When Cu2Si2As3P (Pmn2_1) is calculated with r2SCAN, the lowest intraband plasma frequency over all polarization directions is 2.80 eV, the largest principal plasma frequency is 4.10 eV, the bulk resistivity times mean free path, ρ0λ is 23.5 10⁻¹⁶ Ω m², the ρ × λ (best axis) is 15.8 10⁻¹⁶ Ω m², the worst-axis ρλ product is 32.5 10⁻¹⁶ Ω m² and the Fermi velocity (RMS average) is 4.83 10⁵ m/s.
We ran r2SCAN on Ti2VB3 (Cmcm) and found that its bulk modulus K is 235 GPa.
We ran r2SCAN on Zr7N6H2 (R-3m) and found that its bulk modulus K is 237 GPa.
In the lab, CuAlS2 (I-42d) shows a volume of 18.38 Å³/atom (diffraction). When chalcopyrite CuAlS2 is calculated with HSE06, the atomic volume is 18.7 Å^3/atom.